SnBiSbTe4 in R-3m, sheet, 1 layer / LAK (remark: doubtful) / electron affinity 4.00 eV
ordered Sb<sub>2</sub>S<sub>0.5</sub>Se<sub>2.5</sub>, ultrathin sheet / TPSS / ionization energy 5.36 eV
hexagonal Ru<sub>3</sub>Ga in P6<sub>3</sub>/mmc, No. 194, (0001) surface, 10.8 Å film / LDA (VWN) / density of states within about 0.2 eV of the Fermi level 1.312 states/eV per atom
hexagonal MoVS<sub>4</sub> in P-6m2, No. 187, v<sub>S</sub><sup>×</sup> center (next to 3 Mo), 24-atom cell / LDA / density of states within about 0.4 eV of the Fermi level 0.454 states/eV per atom / spin polarisation near the Fermi level -7.64 % / net spin moment of the cell 1.704 μB / largest spin moment on one atom 0.419 μB
InGaS2 in R3m, sheet, 3 layers / r2SCAN+D4 / calculated band gap 1.54 eV
orthorhombic LiC in Immm, No. 71, (100) surface, 5.4 Å film / LAK / ionization energy 6.26 eV
BN in Fmm2, sheet, 2 layers / HSE06@PBE / electron affinity 1.15 eV; vs experimental value: BN (cubic, F-43m): electron affinity -0.3 eV
InGaSe2 in P4/mmm, (110) surface, 11.3 Å film / PBEsol+D3(BJ) / work function 4.40 eV
CuPt-ordered InAs<sub>0.5</sub>Sb<sub>0.5</sub>, (11-20) surface, 9.1 Å film / PBE / surface energy 0.35 J/m2
HfTa5N6 in C2/m / SevenNet-0 (machine-learned potential) / volume 11.0 Å³/atom
orthorhombic ordered Si<sub>0.5</sub>Ge<sub>0.5</sub> in Pmma, No. 51 / GFN1-xTB (tight binding) / volume 23.1 Å³/atom
trigonal HfSn<sub>3</sub>Se<sub>8</sub> in P-3m1, No. 164 / PBE+D3(BJ) / density 6.355 g/cm³ / mean distance to the nearest neighbour 2.702 Å / lattice constant a 7.640 Å / lattice constant c 6.029 Å / mean distance from Sn to its 6 nearest neighbours 2.733 Å / mean distance from Hf to its 6 nearest neighbours 2.694 Å
HfTa2C3 in Immm, B substituting for C (site 2 of 2), 16.7% B / PBEsol / density of states within about 0.4 eV of the Fermi level 0.271 states/eV per atom
Cu3Al in Pmmn, (001) surface, 9.0 Å film / PBE / work function 4.51 eV
hexagonal InTe (indium(II) telluride) in P6<sub>3</sub>/mmc, No. 194, ultrathin sheet, 1 layer / LDA / ionization energy 5.69 eV
orthorhombic WTiO<sub>4</sub> in Pnc2, No. 30, V<sub>W</sub><sup>×</sup> center, 24-atom cell / r2SCAN (remark: doubtful) / density of states within about 0.4 eV of the Fermi level 0.287 states/eV per atom
trigonal Hf<sub>3</sub>Ru<sub>2</sub> in P-3, No. 147, Fe<sub>Ru</sub> center (8-fold site), 1 in 12 / r2SCAN / density of states within about 0.4 eV of the Fermi level 0.735 states/eV per atom
cubic ordered Sc<sub>0.25</sub>In<sub>0.75</sub>N in Pm-3m, No. 221 / rev-vdW-DF2 (remark: doubtful: it includes the strain energy of another functional's geometry) / energy of mixing from ScN and InN in the Fm-3m structure 57.24 meV/atom
trigonal Ga<sub>2</sub>AlAsSb<sub>2</sub> in P3m1, No. 156, (11-20) surface, 6.4 Å film / r2SCAN / mean distance to the nearest neighbour 2.551 Å / distance between the film's outermost nuclei 4.917 Å / shortest distance between two atoms 2.424 Å
trigonal ordered Mg<sub>0.5</sub>Zn<sub>0.5</sub>O in P3m1, No. 156, Ga<sub>Zn</sub> center (site 1 of 2), 25% Ga / PBE / calculated gap between filled and empty levels 0.000 eV
tetragonal ordered Hf<sub>0.5</sub>Ti<sub>0.5</sub>O<sub>2</sub> in I4<sub>1</sub>md, No. 109 / PBEsol / formation energy -3.37 eV/atom; vs experimental value: HfTiO4 (orthorhombic alpha-PbO2 type, disordered, Pbcn): formation enthalpy -2034 kJ/mol (powder, 298 K, oxide-melt solution calorimetry with tabulated oxide enthalpies)
antifluorite dirubidium telluride in Fm-3m, No. 225, P<sub>Te</sub> center, 1 in 8 / PBEsol / substitution energy 3.15 eV
hexagonal AgAl in P-6m2, No. 187 / PBE / density of states within about 0.2 eV of the Fermi level 0.247 states/eV per atom / mean Fermi velocity 10.27 10⁵ m/s
rhombohedral HfSiC<sub>2</sub> in R3m, No. 160, Hf<sub>Si</sub><sup>×</sup> center, under +2.25% of biaxial strain in the (0001) plane (on the ordered crystal's own axes), 28-atom cell, from the pure elements / SevenNet-0 (machine-learned potential) / formation energy -0.63 eV
rhombohedral AlInO<sub>3</sub> in R3c, No. 161, (11-20) surface, 10.3 Å film / MACE-MPA-0 (machine-learned potential) / surface energy 1.24 J/m2
theta-Al<sub>2</sub>Cu, (100) surface, 12.0 Å film / SevenNet-l3i5 (machine-learned potential) / surface energy 1.08 J/m2
trigonal SnCSi in P3m1, No. 156, Sn<sub>Si</sub><sup>×</sup> center (3-fold site), 24-atom cell, from the pure elements / MACE-MPA-0 (machine-learned potential) / formation energy 0.68 eV
monoclinic GeSi<sub>2</sub>C<sub>3</sub> in Cm, No. 8, V<sub>Si</sub><sup>×</sup> center (site 1 of 4), 36-atom cell / PBEsol / density of states within about 0.4 eV of the Fermi level 0.226 states/eV per atom
orthorhombic In<sub>2</sub>Al<sub>3</sub>As<sub>3</sub>P<sub>2</sub> in Imm2, No. 44 / r2SCAN (remark: doubtful: it includes the strain energy of another functional's geometry) / energy of mixing from In2Al3P5 and In2Al3As5 in the Imm2 structure 3.319 meV/atom
Ni2O3 in R-3c, (0001) surface, 8.8 Å film / r2SCAN (remark: doubtful: it includes the strain energy of another functional's geometry) / surface energy 0.97 J/m2
α-germanium(II) selenide in Pnma, No. 62 / HSE06@PBE / calculated smallest direct gap 1.490 eV; vs experimental value: smallest direct gap 1.21 eV (orthorhombic layered, 300 K, photoreflectance)
rhombohedral WSiC<sub>2</sub> in R3m, No. 160 / PET-OMAD-S (machine-learned potential) (remark: without LO-TO splitting) / highest zone-center phonon frequency 771 cm-1